Computed values

La$_{2}$PtGa (No. 11) by PBEsol => density of states within about 0.4 eV of the Fermi level 0.988 states/eV per atom
Sb$_{2}$STe$_{2}$ (No. 166), point defect Cd$_\text{Sb}$, 1 of 14 replaced by r²SCAN+rVV10 => substitution energy -0.3 eV
Al$_{2}$PAs (No. 146), point defect Ge$_\text{P}$ (site 1 of 2), 1 of 8 replaced by HLE17 => calculated widest gap near the Fermi level 0.733 eV, calculated gap between filled and empty levels 0.000 eV
SnGe$_{3}$Se$_{3}$Te (No. 160), (11$\bar{2}$0) slab, 10.1 Å thick film by HISS+SOC => ionization potential 5.2 eV
Sn$_{4}$PSe$_{3}$ (No. 139), (1 0 0) slab, 14.5 Å thick film by HISS => calculated band gap 0.0 eV
CaFeO$_{2}$Br (No. 12) by CHGNet 0.3.0 (machine-learned potential) => bulk modulus 48 GPa
stibnite Sb$_{2}$S$_{3}$ (No. 62), point defect Si$_\text{Sb}$ (3-fold site), 1 of 16 replaced by B3PW91 => calculated widest gap near the Fermi level 1.625 eV, calculated gap between filled and empty levels 1.625 eV, net spin moment of the cell 1 μB, largest spin moment on one atom 0.255 μB [experiment: undoped Sb2S3 (orthorhombic stibnite, Pnma): band gap = 1.7 eV (single crystal, optical absorption)]
CaBi$_{2}$ZrO$_{6}$ (No. 146), point defect V$_\text{Bi}^{0}$ (site 1 of 2), 30-atom supercell, elemental reference states by r2SCAN => formation energy 5.0 eV
4Hc-TaSe$_{2}$ by r²SCAN+rVV10 => lattice constant a 3.451 Å, lattice constant c 25.80 Å [experiment: a = 3.436, c = 25.532 Å (4H(c))]
chalcopyrite ZnSnAs2 (I-42d), Mo substituting for Sn, 1 in 8 by Hartree-Fock => net spin moment of the cell 2 μB, largest spin moment on one atom 2.119 μB
Nb$_{4}$CrN$_{5}$ (No. 87), (0 0 1) slab, 6.5 Å thick film by HSE12s (remark: doubtful: this k-mesh is coarse for a metal) => work function 2.9 eV
Ru$_{2}$Ge (No. 62) by r2SCAN => density of states within about 0.4 eV of the Fermi level 0.819 states/eV per atom
Sn$_{3}$GeSSe$_{7}$ (No. 8), freestanding sheet, 2 monolayers by rVV10 (remark: doubtful: the gap is so narrow that the bands may be inverted) => electron effective mass 0.30 m_e
CuRuBr$_{6}$ (No. 12), freestanding sheet, 2 monolayers by LDA => magnetic moment 0.2 μB/atom
LaY2Ni4Zn2 (C2/m), (010) surface, 4.1 Å film by PBEsol => surface energy 1.4 J/m2
4H-SiC, point defect Pb$_\text{Si}$ (site 1 of 2), 1 of 36 replaced by r2SCAN => lattice constant a 3.095 Å, lattice constant c 10.14 Å, mean distance from the doped site to its 4 nearest neighbours 2.148 Å, change in volume per atom 1.726 %
Nb$_{3}$S$_{5}$ (No. 1), point defect Ta$_\text{Nb}$ (site 3 of 6), 1 of 12 replaced by r²SCAN+SOC (remark: doubtful: it includes the strain energy of another functional's geometry) => substitution energy 0.2 eV
NiRh$_{2}$S$_{4}$ (No. 141), point defect Br$_\text{S}$, 1 of 16 replaced by r²SCAN+rVV10 => density of states within about 0.4 eV of the Fermi level 0.579 states/eV per atom
HfTiCu$_{3}$ (No. 129) by PBEsol => lowest optical phonon at the zone centre (negative if imaginary) 61.85 cm⁻¹
K$_{4}$OBr$_{2}$ (No. 139), (1 0 0) slab, 10.2 Å thick film by PBEsol+D3 => electron affinity 1.0 eV
Na$_{2}$BiInSe$_{4}$ (No. 10) by LDA => calculated widest gap near the Fermi level 0.446 eV, calculated gap between filled and empty levels 0.446 eV
Ba$_{2}$Rh (No. 164), (11$\bar{2}$0) slab, 11.1 Å thick film by r2SCAN => density of states within about 0.2 eV of the Fermi level 0.916 states/eV per atom
TiNbMo$_{4}$Ru$_{2}$ (No. 166) by HISS => calculated band gap 0.0 eV
CaNi$_{4}$Sb$_{2}$ (No. 140), (1 0 0) slab, 7.6 Å thick film by r2SCAN => work function 4.4 eV